First-principles data

We ran r2SCAN on Mn5Sn6 in Immm (remark: not the ground state; doubtful: it relaxed to a cell whose proportions differ from the given one's by over 8%) and found that its N(E) within ~0.4 eV of EF is 0.614 states/eV per atom, its spin polarisation of the electronic states near the Fermi level is -32.20 % and its largest local magnetic moment (spin contribution) is 4.193 μB. When PbSe in Pm-3m (at 6 gigapascals) is calculated with MS-B86bl, the mean atomic volume is 24.1 Å³ per atom. In experiments on PbSe (Fm-3m) at ambient pressure, the volume is 28.45 Å³/atom (120 K, diffraction). We ran HSE06 on Cl3KNa2 in P-3m1 and found that its formation enthalpy is -1.95 eV/atom. When Ca2Nb2O7 in P2_1 is calculated with r2SCANh, the calculated lowest direct band-gap energy E_dir is 4.412 eV.